First-principles data

BLYP run on Ti3Mo3Co7 (No. 160) finished: calculated band-gap energy = 0.00 eV
PBEsol run on KLaSn2O6 (P4/mmm) finished: ΔE_f = -2.22 eV per atom
PBE+D3(BJ) run on high quartz (silicon dioxide) finished: conduction-band effective mass = 1.39 m_0; vs experimental value: SiO2 (amorphous): electron mass 0.5 m_e (film, tunnelling effective mass, thermally grown thin oxide, Fowler-Nordheim tunnelling)
r2SCAN run on HfNbO4 (No. 4) finished: ΔE_f = -3.31 eV per atom
PBE run on ordered Sn0.5Si0.5O2 (No. 5), +3% uniaxial strain along [001] (remark: doubtful) finished: harmonic mean of the directional hole effective masses = 6.022 m_0
PBE run on ordered Si0.1Ge0.9 (No. 44) finished: K_0 = 62 GPa
PBE+D3(BJ) run on Sb2S2Te (No. 139), at 2 GPa (remark: doubtful) finished: electronic density of states near the Fermi level (within about 0.2 eV) = 0.118 states/eV per atom
PBEsol run on titanium(III) oxychloride, ultrathin sheet, +2.4% biaxial strain in its plane finished: E_vac − E_F = 5.19 eV
PBE run on rock salt titanium mononitride (No. 225), at 12 GPa (remark: without LO-TO splitting) finished: highest Γ-point phonon frequency = 550 cm⁻¹
MACE-MPA-0 (machine-learned potential) run on In3GaAl2N6 (Cm), +1% biaxial strain in the (100) plane finished: mean atomic volume = 13.5 Å^3/atom
HSE03 run on hafnium tetrachloride (No. 13) finished: calculated smallest direct gap = 4.993 eV
LDA run on GePb6C (Pm) finished: lowest zone-centre optic mode frequency (negative when imaginary) = 18.03 cm⁻¹
SevenNet-0 (machine-learned potential) run on MnFeCo6 (P4/mmm), -1.6% biaxial strain in the (110) plane finished: mean atomic volume = 10.7 Å^3/atom
LDA+SOC run on ordered AlSb0.25As0.75 (No. 215), +0.75% biaxial strain in the (001) plane finished: strain energy = 0.849 meV atom⁻¹, average of the two in-plane principal stresses (tension taken as positive) = 0.756 GPa
vdW-DF run on ordered In0.5Ga0.5S0.25Se0.75 (No. 156) finished: ΔE_f = -0.61 eV per atom
PBE run on geikielite (magnesium metatitanate), -2% biaxial strain in the (0001) plane finished: a-axis length = 4.994 Å, unit cell dimension c = 14.21 Å, density = 3.901 g cm⁻³, mean nearest-neighbour distance = 1.896 Å, shortest Ti nearest-neighbour distance = 1.860 Å, distance from titanium to the furthest atom in its first coordination sphere = 1.860 Å; vs experimental value: unstrained MgTiO3 (R-3): a = 5.054, c = 13.898 Å (diffraction), density 3.85 g/cm³
GW (G₀W₀@PBE) run on cuprite (copper(I) oxide), +3% uniaxial strain along [111], other dimensions held finished: calculated band-gap energy = 1.14 eV; vs experimental value: unstrained Cu2O (cuprite, Pn-3m): band gap 2.0 eV
GW (G₀W₀@PBE) run on hafnium germanate (No. 59), on the lattice of HfZrO4 finished: calculated smallest direct gap = 1.057 eV
RPBE run on PbSnS2, ultrathin sheet, +1.5% biaxial strain in its plane (remark: doubtful) finished: electron affinity = 3.36 eV
PBE run on Hf2Ti3N5 (R-3m) finished: electronic density of states near the Fermi level (within about 0.2 eV) = 0.406 states/eV per atom
vdW-DF-C09 run on La2BiScO6 (No. 123) finished: calculated band-gap energy = 0.00 eV
PET-MAD-S 1.6 (machine-learned potential) run on W3MoSe2Te6 (Pm) (remark: doubtful: it includes the strain energy of another functional's geometry) finished: ΔE_f = -0.25 eV per atom
PBEsol run on CoFe (No. 166) finished: ΔE_f = 0.08 eV per atom
LDA run on B5P3As2 (R3m) finished: calculated smallest direct gap = 2.597 eV
GLLB-SC run on ordered Mg0.5Zn0.5O (No. 166), +1% biaxial strain in the (0001) plane finished: calculated smallest direct gap = 4.823 eV; vs experimental value: Mg0.5Zn0.5O (alloy, P63mc): band gap 4.5 eV (film)
PBEsol run on BaGdSi4 (Immm), +2% biaxial strain in the (010) plane, other dimensions held finished: electronic density of states near the Fermi level (within about 0.2 eV) = 0.542 states/eV per atom, spin polarization ratio near the Fermi energy = -20.79 %, max. atomic spin moment m_s = 6.739 μ_B, strain energy = 8.800 meV atom⁻¹, average of the two in-plane principal stresses (tension taken as positive) = 3.102 GPa
PET-OMAD-S (machine-learned potential) run on WO3 (P4/nmm) finished: lowest zone-centre optic mode frequency (negative when imaginary) = -97.80 cm⁻¹
PBEsol run on In2Ga3N5 (C2), -2% uniaxial strain along [010] finished: a-axis length = 10.49 Å, unit-cell edge length b = 4.603 Å, unit cell dimension c = 7.432 Å, density = 6.607 g cm⁻³, mean nearest-neighbour distance = 1.988 Å, shortest Ga nearest-neighbour distance = 1.945 Å
PBE run on Nb9Co4Si (I4/mcm) finished: max. atomic spin moment m_s = 0.000 μ_B
PBEsol run on Pb2HfSnO6 (No. 38) finished: mean atomic volume = 13.9 Å^3/atom
PBEsol run on CoPt3Ni4Si8 (No. 8), -0.5% uniaxial strain along [001] finished: a-axis length = 10.52 Å, unit-cell edge length b = 6.848 Å, unit cell dimension c = 5.735 Å, density = 8.870 g cm⁻³, mean nearest-neighbour distance = 2.300 Å, shortest Pt nearest-neighbour distance = 2.403 Å
LDA run on sodium nitrate (No. 155) (remark: without LO-TO splitting) finished: highest Γ-point phonon frequency = 1387 cm⁻¹; vs experimental value: NaNO3 (R-3c): highest zone-centre phonon 1384 cm⁻¹ (powder, film, micro-Raman)